Within SCAN, monoclinic K2CaZnSTe2 [Cm] is found to have a theoretical smallest direct gap of 2.470 eV.

CuAgHgSiTe4 [I-4] was studied in WC (remark: doubtful: it includes the strain energy of another functional's geometry), where its energy of mixing from Cu2HgSiTe4 and Ag2HgSiTe4 in the I-42m structure equals -0.602 meV/atom.

tetragonal Al3NP2 [P-4m2] (uniaxially strained by +3% along [001]) was studied in r²SCANh, where its theoretical band gap equals 1.02 eV.

rhombohedral GaAl3N4 [R3m] was studied in DFT-r2SCAN, where its static dielectric constant equals 8.4.

rock-salt SrS [Fm-3m] (+1.6% uniaxial strain along [111], other dimensions held) was studied in DD-r²SCANH, where its theoretical smallest direct gap equals 4.695 eV. Experimentally, unstrained SrS (NaCl type, Fm-3m) has a smallest direct gap of 4.83 eV (single crystal, 2 K, direct gap at X point).

trigonal Cd6Zn2SSe7 [P3m1] was studied in DFT-r2SCAN, where its electron effective mass equals 0.11 electron masses.

monoclinic NbS2Cl2 [C2/m] (at the lattice parameters of NbSe2Cl2) was studied in DFT (LDA), where its theoretical band gap equals 1.31 eV. Measurements on unstrained NbS2Cl2 (C2/m) find a band gap of 1.89 eV (single crystal, 298 K, indirect, optical absorption).

Within DFT-r2SCAN, α-rhombohedral boron (under 5 GPa) (remark: without LO-TO splitting) is found to have a highest zone-center phonon of 1221 cm⁻¹.

Within DFT-r2SCAN, cubic Mo6SiAs [Pm-3] is found to have a volume of 14.8 Å³ per atom.

tetragonal iron palladium [I41/amd] (under biaxial strain of +1% in the (001) plane) was studied in r²SCAN+SOC, where its magnetic moment equals 1.75 μB per atom. Experimentally, unstrained FePd (alloy, Fm-3m) has a saturation moment per atom of 1.685 μB (magnetic induction).

monoclinic Pb4Hg2Se4TeS [Cm] was studied in DFT-r2SCAN, where its density equals 6.899 g/cm³, its mean distance to the nearest neighbour equals 2.794 Å, its lattice constant a equals 15.43 Å, its lattice constant b equals 4.695 Å, its lattice constant c equals 11.34 Å and its β of the conventional cell equals 90.31 °.

monoclinic Pd4AuIn [C2/m] was studied in r²SCAN+SOC, where its volume equals 16.0 Å³ per atom.

Within DFT-PBEsol, triclinic CsKH2O2 [P1] is found to have a density of 3.561 g/cm³, a mean distance to the nearest neighbour of 1.576 Å, a mean distance from Cs to its 11 nearest neighbours of 3.121 Å and a mean distance from K to its 11 nearest neighbours of 2.815 Å.

Within rVV10, monoclinic CoBa2I6 [C2/m] is found to have a volume of 38.7 Å³ per atom.

CuIr2 [P-3m1] was studied in DFT-PBEsol, where its resistivity times mean free path, ρλ (mean over directions) equals 5.942 10⁻¹⁶ Ω m², its resistivity times mean free path, ρλ (in the basal plane) equals 5.798 10⁻¹⁶ Ω m², its resistivity times mean free path, ρλ (along c) equals 6.252 10⁻¹⁶ Ω m², its Poisson's ratio (Hill average) equals 0.283, its longitudinal speed of sound in a polycrystal equals 5.194 km/s and its transverse speed of sound in a polycrystal equals 2.857 km/s.

tetragonal TaRh [P4/mmm] (at the lattice parameters of VRh) was studied in OFR2, where its density of states within about 0.2 eV of the Fermi level equals 0.611 states/eV per atom and its mean Fermi velocity equals 7.483 10⁵ m/s.

h-BN-type magnesium oxide (ε_biax = +1.5% in the (11-20) plane, all other strains zero) was studied in DFT-HSE06, where its theoretical band gap equals 4.86 eV. When unstrained MgO (rock salt, Fm-3m) is measured, the band gap is 7.7 eV.

Within PET-OMAD-S (machine-learned potential), orthorhombic ZnGa3Si4 [Imm2] (remark: without LO-TO splitting) is found to have a highest zone-center phonon of 330 cm⁻¹.

Within MACE-MPA-0 (machine-learned potential), tetragonal LaNi3Si [P4mm] is found to have a shear modulus (Hill average) of 28.95 GPa, a Young's modulus (Hill average) of 79.31 GPa, an elastic constant C11 of 153.9 GPa, an elastic constant C12 of 46.82 GPa, an elastic constant C13 of 93.32 GPa and an elastic constant C33 of 156.9 GPa.

orthorhombic Pd2AuZn [Cmmm] was studied in DFT-PBEsol, where its density of states within about 0.4 eV of the Fermi level equals 0.298 states/eV per atom.

Within r²SCANh+SOC, YPb2SbO6 [C2/m] (+1.5% shear strain between [001] and [010]) is found to have an energy relative to the unstrained cell of 0.674 meV/atom and a shear stress of 1.011 GPa.

orthorhombic MgCdHgS3 [Imm2] was studied in DFT-r2SCAN, where its formation energy equals -0.90 eV per atom.

tetragonal Pt5GaP [P4/mmm] (at the lattice parameters of Pt5SnP) was studied in DFT-PBEsol, where its theoretical band gap equals 0.00 eV.

Within DFT-HSE06, tetragonal ScRhAu2 [P4/mmm] (uniaxially strained by +3% along [110]) is found to have a lowest optical phonon at the zone centre (negative if imaginary) of 95.71 cm⁻¹.

AgPd [P4/mmm] (3 + 3 superlattice) was studied in DFT-r2SCAN, where its volume equals 16.0 Å³ per atom.

Within AM05, 8H-zinc sulfide [P63mc] (under biaxial strain of -0.8% in the (11-20) plane) is found to have a theoretical band gap of 2.17 eV. Experimentally, unstrained ZnS (8H, P63mc) has a band gap of 3.83 eV.

Within vdW-DF2, hexagonal rhodium [P63/mmc] (under biaxial strain of -2% in the (0001) plane) is found to have a density of states within about 0.2 eV of the Fermi level of 1.772 states/eV per atom, an energy relative to the unstrained cell of 16.71 meV/atom and a mean in-plane stress, positive in tension of -9.008 GPa.

Within DFT-r2SCAN, orthorhombic InAl3Sb4 [Pmm2] is found to have a volume of 30.8 Å³ per atom.

Within HSEsol, tetragonal LaScPt2Zn [I-4m2] (under biaxial strain of +3% in the (001) plane) is found to have a theoretical band gap of 0.00 eV.

rhombohedral YZnAsO [R-3m] was studied in DFT-HSE06, where its theoretical band gap equals 1.48 eV. Experiment gives YZnAsO (P4/nmm) a band gap of 1.9 eV (optical).

Within SevenNet-l3i5 (machine-learned potential), rhombohedral YAl2InO6 [R-3] (remark: without LO-TO splitting) is found to have a highest zone-center phonon of 638 cm⁻¹.

Cd2Si2PSb3 [C2] was studied in PBEsol0+SOC (remark: without LO-TO splitting), where its highest zone-center phonon equals 456 cm⁻¹.